| Crystal | Symmetry | Case | Method | Result | measured |
|---|---|---|---|---|---|
| Ge1 Sn1 | #216 | at 1 GPa | r2SCAN+rVV10 | N(E) within ~0.2 eV of E_F 0.010 states/eV per atom | - |
| orthorhombic Ag3Sn | - | +1.5% biaxial strain in the (001) plane | PW91 | N(E) within ~0.2 eV of E_F 0.273 states/eV per atom | - |
| Bi3 Se4 | #166 | -0.8% uniaxial strain along [1-100] | PBE+D3(BJ) | N(E) within ~0.2 eV of E_F 0.393 states/eV per atom; uniaxial stress (tension positive) 0.185 GPa | - |
| Cu4 Rb1 S3 | #123 | +1.8% shear strain between [110] and [001] | TPSS | N(E) within ~0.2 eV of E_F 0.517 states/eV per atom | - |
| ZrNb2CN2 | P3m1 | - | r2SCAN | N(E) within ~0.2 eV of E_F 0.408 states/eV per atom | - |
| Fe1 Ni1 | #8 | +2% biaxial strain in the (001) plane, other dimensions held | PBE | N(E) within ~0.2 eV of E_F 0.809 states/eV per atom; DOS spin polarization near E_F -59.37 %; maximum atom-resolved spin moment 2.757 μ_B; strain energy 10.40 meV per atom; mean in-plane stress (negative in compression) 7.304 GPa | unstrained Fe1 Ni1 (alloy, Fm-3m): ordered moment 2.6 μB (for Fe, neutron diffuse scattering) |
| NbTiN2 | P4/mmm | - | MS2 | N(E) within ~0.2 eV of E_F 0.433 states/eV per atom; Fermi velocity averaged over the Fermi surface 8.156 10⁵ m/s | - |
| C15 SrPt2 | - | - | LDA | N(E) within ~0.2 eV of E_F 0.695 states/eV per atom | - |
| Si4 Ti1 V1 | #22 | +1% biaxial strain in the (100) plane | PBE | N(E) within ~0.2 eV of E_F 0.359 states/eV per atom; strain energy 3.459 meV per atom; mean in-plane stress (negative in compression) 3.713 GPa | - |
| Co1 Fe1 | #166 | - | PBE | N(E) within ~0.2 eV of E_F 1.388 states/eV per atom; Fermi velocity averaged over the Fermi surface 2.724 10⁵ m/s; DOS spin polarization near E_F -9.43 %; maximum atom-resolved spin moment 2.176 μ_B | Co1 Fe1 (Pm-3m): ordered moment 2.9 μB (for Fe) |
| AuCuPdSn | P3m1 | - | LDA | N(E) within ~0.2 eV of E_F 0.437 states/eV per atom; Fermi velocity averaged over the Fermi surface 7.499 10⁵ m/s | - |
| rock-salt LaS | - | - | LDA | N(E) within ~0.2 eV of E_F 0.558 states/eV per atom; Fermi velocity averaged over the Fermi surface 7.082 10⁵ m/s | - |
| MnMoS3 | P21/m | on the lattice of TiMoS3 | LDA | N(E) within ~0.2 eV of E_F 0.541 states/eV per atom; DOS spin polarization near E_F -12.10 %; maximum atom-resolved spin moment 2.257 μ_B | - |
| ZrWSi2 | Pmmm | - | r2SCAN+rVV10 | N(E) within ~0.2 eV of E_F 0.524 states/eV per atom; Fermi velocity averaged over the Fermi surface 5.703 10⁵ m/s | - |
| In1 Li3 | #139 | - | PBE | N(E) within ~0.2 eV of E_F 0.381 states/eV per atom; Fermi velocity averaged over the Fermi surface 6.995 10⁵ m/s; stiffness matrix element C11 24.86 GPa; stiffness matrix element C12 24.87 GPa; stiffness matrix element C13 22.56 GPa; stiffness matrix element C33 27.20 GPa | - |
| CaCu5-type LaNi5 | P6/mmm | +1.6% biaxial strain in the (0001) plane | WC | N(E) within ~0.2 eV of E_F 1.115 states/eV per atom; DOS spin polarization near E_F -15.64 %; maximum atom-resolved spin moment 0.256 μ_B | - |
| Hf1 O3 Pd1 | #148 | +3% uniaxial strain along [0001] | PBE | N(E) within ~0.2 eV of E_F 1.060 states/eV per atom; strain energy 4.118 meV per atom; uniaxial stress (tension positive) 3.542 GPa | - |
| InScAsI | P-6m2 | at 3 GPa | r2SCAN+rVV10 | N(E) within ~0.2 eV of E_F 0.487 states/eV per atom | - |
| Au8 S1 | #216 | - | LAK | N(E) within ~0.2 eV of E_F 0.125 states/eV per atom | - |
| AgGaOS | Pmm2 | -3.6% biaxial strain in the (010) plane, other dimensions held | PW91 | N(E) within ~0.2 eV of E_F 0.119 states/eV per atom; strain energy 29.94 meV per atom; mean in-plane stress (negative in compression) -8.072 GPa | - |
| Mg2CdWTe6 | I4/m | - | PBE | N(E) within ~0.2 eV of E_F 0.685 states/eV per atom | - |
| Ge1 Si3 Ta2 | #38 | - | BLYP | N(E) within ~0.2 eV of E_F 0.310 states/eV per atom | - |
| Ga1 P1 S2 Se2 | #10 | - | PBE+D3(BJ) | N(E) within ~0.2 eV of E_F 0.308 states/eV per atom | - |
| Au2 Pd1 Sb1 Sn2 | #115 | - | LAK | N(E) within ~0.2 eV of E_F 0.390 states/eV per atom | - |